First-principles data

## La3Ni [Pnma]
r2SCAN+D3 results
volume: 29.3 Å^3/atom

## trigonal Te
DFT-PBE results
volume: 35.1 Å^3/atom
measured: volume 33.77 Å³/atom (diffraction)

## Lu5Sn3 [P63/mcm]
DFT-r2SCAN results
volume: 26.3 Å^3/atom

## wurtz-stannite Cu2ZnSiS4
OFR2 results
volume: 17.7 Å^3/atom
measured: volume 18.26 Å³/atom (296 K, diffraction)

## LuCoC2 [Amm2]
BEEF-vdW results
volume: 11.6 Å^3/atom

## Ga4SnS7 [Pc]
DFT (LDA) results
volume: 21.8 Å^3/atom
measured: volume 22.91 Å³/atom (293 K, diffraction)

## spinel CdFe2O4
optB88-vdW results
volume: 11.9 Å^3/atom

## CaZn2N2 [P-3m1]
revPBE+D3 results
volume: 12.1 Å^3/atom